Hg4SSe3 (space group Pmn21), substitutional Te on the Se site (Te_{Se}) (site 2 of 2), 1 in every 12 substituted by r2SCAN → unit-cell parameter a 8.659 Å, cell parameter along the b axis 7.532 Å, c lattice constant 7.115 Å, average nearest-neighbor distance at the 4-coordinate dopant site 2.810 Å, change in average atomic volume 1.149 %
palladium gold antimonide Pd3AuSb8 (space group R-3), substitutional In on the Sb site (In_{Sb}) (next to 1 Au, 2 Pd and 1 Sb), 1 in every 16 substituted by r2SCAN → unit-cell parameter a 9.288 Å, c lattice constant 11.42 Å, average nearest-neighbor distance at the 4-coordinate dopant site 2.784 Å, change in average atomic volume 0.124 %
D019 Ti3Sn, substitutional Li on the Sn site (Li_{Sn}), 1 in every 6 substituted by r2SCAN → unit-cell parameter a 5.871 Å, c lattice constant 4.738 Å, average nearest-neighbor distance at the 12-coordinate dopant site 2.910 Å, change in average atomic volume -0.841 %
Hf4C3O (space group Cmmm), substitutional N on the C site (N_{C}) (site 1 of 2), 1 in every 12 substituted by r2SCAN → unit-cell parameter a 6.542 Å, cell parameter along the b axis 9.201 Å, c lattice constant 3.255 Å, average nearest-neighbor distance at the 6-coordinate dopant site 2.266 Å, change in average atomic volume -0.523 %
Pb6SSe3Te2 (space group Pmm2), substitutional Sn on the Pb site (Sn_{Pb}) (site 2 of 6), 1 in every 12 substituted by r2SCAN → unit-cell parameter a 4.410 Å, cell parameter along the b axis 6.280 Å, c lattice constant 13.32 Å, average nearest-neighbor distance at the 6-coordinate dopant site 3.100 Å, change in average atomic volume -0.268 %
W4Cr9 intermetallic (space group R-3m) by r2SCAN → unit-cell parameter a 4.721 Å, c lattice constant 25.99 Å, crystal density 11.95 g cm⁻³, mean nearest-neighbour (NN) spacing 2.449 Å, mean nearest-neighbour (NN) distance of tungsten for a coordination number of 15 2.806 Å
hafnium aluminum nitride Hf5Al2N3 (space group R-3m) by r2SCAN → unit-cell parameter a 3.175 Å, c lattice constant 50.85 Å
ScRuPtSn intermetallic (space group I-4m2) by r2SCAN → unit-cell parameter a 4.317 Å, c lattice constant 7.192 Å
gallium telluride Ga2Te5 (space group I4/m) by r2SCAN → unit-cell parameter a 8.152 Å, c lattice constant 6.918 Å [measured: a = 7.913, c = 6.848 Å (X-ray diffraction)]
calcium tin oxide Ca6SnO8 (space group Fm-3m), substitutional Bi on the Sn site (Bi_{Sn}), 1 in every 4 substituted by r2SCAN → unit-cell parameter a 9.576 Å, average nearest-neighbor distance at the 6-coordinate dopant site 2.255 Å, change in average atomic volume 0.866 %
Sn5S9Se (space group P3m1) by r2SCAN+D3(BJ) → unit-cell parameter a 3.676 Å, c lattice constant 29.91 Å
AgAl8 intermetallic (space group I4/mmm) by r2SCAN → unit-cell parameter a 8.526 Å, c lattice constant 3.994 Å, crystal density 3.704 g cm⁻³, mean nearest-neighbour (NN) spacing 2.828 Å, shortest nearest-neighbor distance 2.827 Å
Sn4Si3Ge5 (space group Cm) by r2SCAN → unit-cell parameter a 21.71 Å, cell parameter along the b axis 4.161 Å, c lattice constant 6.872 Å, ∠(a, c) of the conventional cell 90.09 deg
Pd9Ag2Sn intermetallic (space group P4/mmm) by r2SCAN → unit-cell parameter a 4.010 Å, c lattice constant 11.66 Å
tantalum titanium carbide TaTi2C3 (space group P-3m1) by r2SCAN → unit-cell parameter a 3.100 Å, c lattice constant 7.560 Å
scandium nickel germanide ScNi6Ge4 (space group P-6m2), substitutional Bi on the Ge site (Bi_{Ge}) (9-fold site), 1 in every 12 substituted by r2SCAN → unit-cell parameter a 6.820 Å, c lattice constant 3.675 Å, average nearest-neighbor distance at the 9-coordinate dopant site 2.561 Å, change in average atomic volume 3.171 %
yttrium indium nitride Y3InN2 (space group P63/mmc) by r2SCAN → unit-cell parameter a 3.503 Å, c lattice constant 21.40 Å
titanium ruthenium silicide TiRuSi (space group Pnma), substitutional Hf on the Ti site (Hf_{Ti}), 1 in every 8 substituted by r2SCAN → unit-cell parameter a 6.166 Å, cell parameter along the b axis 3.988 Å, c lattice constant 7.127 Å, average nearest-neighbor distance at the 16-coordinate dopant site 2.992 Å, change in average atomic volume 1.267 %
Mo2V2STe7 (space group P3m1), Al substituting for V (6-fold site), 1 in 6 by rVV10 → unit-cell parameter a 3.589 Å, c lattice constant 27.71 Å, average nearest-neighbor distance at the 6-coordinate dopant site 2.817 Å, change in average atomic volume 1.038 %
orthorhombic BeSiN2 by r2SCAN → unit-cell parameter a 4.973 Å, cell parameter along the b axis 5.746 Å, c lattice constant 4.676 Å [measured: a = 2.869, c = 4.668 Å (mean value; basic cell, superstructure ignored, on the paper's own axes)]
Au2SbTe (space group R-3m) by r2SCAN → unit-cell parameter a 4.071 Å, c lattice constant 19.72 Å, crystal density 11.32 g cm⁻³, mean nearest-neighbour (NN) spacing 2.855 Å, shortest nearest-neighbor distance 2.842 Å
ScZrCoZn intermetallic (space group F-43m), substitutional Hf on the Sc site (Hf_{Sc}), 1 in every 8 substituted by r2SCAN → unit-cell parameter a 6.522 Å, change in average atomic volume 2.989 %
HfNb3C2N2 (space group Cm) by r2SCAN → unit-cell parameter a 12.02 Å, cell parameter along the b axis 3.086 Å, c lattice constant 5.343 Å
B20 NiSi, substitutional Fe on the Ni site (Fe_{Ni}), 1 in every 16 substituted by r2SCAN → unit-cell parameter a 4.454 Å, average nearest-neighbor distance at the 7-coordinate dopant site 2.350 Å, change in average atomic volume -0.744 %